DFT results

formula; space group; system; theory; remark; result; expt.
Zr₄Au; C2/m; -; DFT-r2SCAN; -; "density 8.554 g/cm³; mean distance to the nearest neighbour 2.961 Å; lattice constant a 11.00 Å; lattice constant b 3.298 Å; lattice constant c 7.742 Å; β of the conventional cell 129.0 °"; -
Ti₆Ga₂O; Fm3̄m; -; DFT-r2SCAN; -; "density 5.528 g/cm³; mean distance to the nearest neighbour 2.275 Å; lattice constant a 8.102 Å; mean distance from the Ga site to its 12 nearest neighbours 2.866 Å"; -
Zr₃AlC; Pm3̄m; under biaxial strain of -0.5% in the (001) plane; DFT-r2SCAN; -; "density 5.670 g/cm³; mean distance to the nearest neighbour 2.438 Å; shortest distance from Zr to its first shell of neighbours 2.248 Å; longest distance from Zr to its first shell of neighbours 2.265 Å; strain normal to the (001) plane 0.243 %"; -
Fe₂PdNi₉; P4/mmm; -; DFT-PBEsol; -; "density 9.479 g/cm³; mean distance to the nearest neighbour 2.449 Å; lattice constant a 3.525 Å; lattice constant c 10.52 Å; mean distance from the Pd site to its 12 nearest neighbours 2.534 Å"; -
CdZn3Se3Te; Ima2; -; DFT-HSE06; -; "density 5.383 g/cm³; mean distance to the nearest neighbour 2.524 Å; lattice constant a 8.387 Å; lattice constant b 8.367 Å; lattice constant c 11.84 Å"; -
HfZrSnSe₆; R3̄; R3̄-ordered, unlike-pair fraction 0%; HSE06+D3; -; "density 6.039 g/cm³; mean distance to the nearest neighbour 2.681 Å; lattice constant a 6.549 Å; lattice constant c 38.30 Å"; -
cubic MoC; -; -; DFT-r2SCAN; -; "density 8.626 g/cm³; mean distance to the nearest neighbour 2.182 Å; lattice constant a 4.364 Å; shortest distance from Mo to another atom 2.182 Å"; density = 9.15 g/cm³ (fcc), a = 4.281 Å (fcc)
HfAuF₆; R3̄; -; DFT-r2SCAN; -; "density 6.640 g/cm³; mean distance to the nearest neighbour 2.027 Å; lattice constant a 5.242 Å; lattice constant c 15.43 Å; mean distance from the Au site to its 6 nearest neighbours 2.258 Å"; -
LiO2; Fm-3m; -; DFT-r2SCAN; -; "density 2.713 g/cm³; mean distance to the nearest neighbour 1.978 Å; lattice constant a 4.568 Å; shortest distance from Li to another atom 1.978 Å"; a = 4.689 Å (diffraction)
Ag₂Hg₂TiS₄; I4̄2m; -; DFT-PBEsol; -; "density 6.823 g/cm³; mean distance to the nearest neighbour 2.448 Å; lattice constant a 6.609 Å; lattice constant c 8.837 Å; mean distance from the Hg site to its 4 nearest neighbours 2.703 Å"; -
NbCu₇; Fm3̄m; under biaxial strain of +0.8% in the (001) plane; DFT-PBEsol; -; "density 8.949 g/cm³; mean distance to the nearest neighbour 2.595 Å; shortest distance from Cu to its first shell of neighbours 2.595 Å; longest distance from Cu to its first shell of neighbours 2.620 Å; strain normal to the (001) plane -1.137 %"; -
KBaP; F4̄3m; under biaxial strain of -2.4% in the (110) plane; DFT-HSE06; -; "density 3.189 g/cm³; mean distance to the nearest neighbour 3.239 Å; shortest distance from Ba to its first shell of neighbours 3.236 Å; longest distance from Ba to its first shell of neighbours 3.314 Å; strain normal to the (110) plane 2.100 %"; -
Au₂CdGeTe₄; Pmm2; -; DFT-r2SCAN; -; "density 7.128 g/cm³; mean distance to the nearest neighbour 2.695 Å"; -
PbCdSn₂Se₄; I4/mmm; -; DFT-r2SCAN; -; "density 6.768 g/cm³; mean distance to the nearest neighbour 2.903 Å; lattice constant a 6.015 Å; lattice constant c 11.84 Å; mean distance from the Se site to its 6 nearest neighbours 2.993 Å"; -
IrCo₃Ni₃; R3m; -; DFT-r2SCAN; -; "density 11.31 g/cm³; mean distance to the nearest neighbour 2.470 Å; lattice constant a 2.550 Å; lattice constant c 42.64 Å; mean distance from the Ir site to its 12 nearest neighbours 2.587 Å"; -
Sn₇Pb₇Si₂; P3m1; -; DFT-r2SCAN; -; "density 6.765 g/cm³; mean distance to the nearest neighbour 2.819 Å; lattice constant a 4.635 Å; lattice constant c 30.84 Å; mean distance from the Pb site to its 4 nearest neighbours 2.892 Å"; -
Ca2Ni6GaC; R-3m; -; DFT-r2SCAN; -; "density 6.073 g/cm³; mean distance to the nearest neighbour 2.134 Å; lattice constant a 5.275 Å; lattice constant c 17.50 Å; mean distance from the Ga site to its 6 nearest neighbours 2.423 Å"; -
Nb₃Os; P4/mmm; -; DFT-r2SCAN; -; "density 11.62 g/cm³; mean distance to the nearest neighbour 2.792 Å; lattice constant a 4.567 Å; lattice constant c 3.215 Å; mean distance from the Os site to its 8 nearest neighbours 2.792 Å"; Nb3Os (Pm-3n): density = 11.59 g/cm³
K₅AgO₂Te; P4/mmm; -; DFT-HSE06; -; "density 2.828 g/cm³; mean distance to the nearest neighbour 2.571 Å; lattice constant a 5.378 Å; lattice constant c 9.399 Å; mean distance from the Te site to its 12 nearest neighbours 3.668 Å"; -
Cu; Fm-3m; +3% uniaxial strain along [001]; DFT-r2SCAN; -; "density 9.140 g/cm³; mean distance to the nearest neighbour 2.502 Å; shortest distance from Cu to its first shell of neighbours 2.502 Å; longest distance from Cu to its first shell of neighbours 2.555 Å; mean transverse strain -1.169 %"; unstrained Cu (cubic, Fm-3m): density = 8.93 g/cm³ (298 K)
ThCuSbO; P4/nmm; -; DFT-r2SCAN; -; "density 9.576 g/cm³; mean distance to the nearest neighbour 2.522 Å; lattice constant a 4.101 Å; lattice constant c 8.935 Å; mean distance from the Sb site to its 4 nearest neighbours 2.615 Å"; -
CuAl₂O₄; Fd3̄m; [001] axis strained uniaxially by -1%; DFT-r2SCAN; doubtful: the cells may differ in a second way, such as a distortion that only some of them made, so their differences needn't come from the stated change; "density 4.541 g/cm³; shortest distance from Al to its first shell of neighbours 1.907 Å; longest distance from Al to its first shell of neighbours 1.931 Å; mean transverse strain 0.997 %"; unstrained CuAl2O4 (Fd-3m): density = 4532 kg/m³ (293 K)
TaPb₂; P6₂22; -; DFT-r2SCAN; -; "density 14.31 g/cm³; mean distance to the nearest neighbour 2.994 Å; lattice constant a 5.614 Å; lattice constant c 7.593 Å; mean distance from the Pb site to its 10 nearest neighbours 3.150 Å"; -
Ti5S4Se6; C2/m; -; r2SCAN+D3(BJ); -; "density 4.489 g/cm³; mean distance to the nearest neighbour 2.461 Å; lattice constant a 13.33 Å; lattice constant b 3.479 Å; lattice constant c 13.43 Å; β of the conventional cell 90.93 °"; -